{"compound": "Cs2AgAuBr5Cl", "space_group": "Fmm2", "method": "optB88-vdW", "theoretical bandgap [eV]": 0.00}
{"compound": "SrPd4Bi2", "system": "thin film exposing the (001) face, around 11 Å in thickness, indices relative to the ordered structure's axes, outermost Bi exchanged for As", "method": "DFT (LDA)", "theoretical bandgap [eV]": 0.00}
{"compound": "TiCo6Al5", "space_group": "Cmmm", "method": "hybrid DFT (HSE06)", "theoretical bandgap [eV]": 0.00}
{"compound": "WMoS2Se2", "space_group": "C2/m", "method": "HSEsol", "theoretical bandgap [eV]": 1.42, "lab value": "WMoS2Se2 (alloy, P63/mmc): optical gap 1.74 eV (nanostructure, UV-Vis absorbance)"}
{"compound": "Ti2CoIr3", "space_group": "R-3m", "method": "DFT-PBEsol", "theoretical bandgap [eV]": 0.00}
{"compound": "SrZnSn2(010) slab", "space_group": "P21/m", "system": "film thickness 9.0 Å", "method": "BEEF-vdW", "theoretical bandgap [eV]": 0.00}
{"compound": "Ba2Zn4AlSn3", "space_group": "P-4m2", "method": "hybrid DFT (HSE06)", "theoretical bandgap [eV]": 0.00}
{"compound": "La2Ni2O5", "space_group": "C2/c", "method": "HISS", "theoretical bandgap [eV]": 3.38}
{"compound": "Mg4Zr3TiO12", "space_group": "P-1", "method": "TPSSh", "theoretical bandgap [eV]": 3.88}
{"compound": "Mn3ReO6(010) slab", "space_group": "P21/c", "system": "film thickness 5.2 Å", "method": "hybrid DFT (HSE06)", "remark": "not the ground state", "theoretical bandgap [eV]": 1.50}
{"compound": "TiIrP", "space_group": "P-62m", "method": "DFT-PBEsol", "theoretical bandgap [eV]": 0.00}
{"compound": "CaRhIrSn2(100) slab", "space_group": "P4/nmm", "system": "film thickness 6.6 Å", "method": "DFT (LDA)", "theoretical bandgap [eV]": 0.00}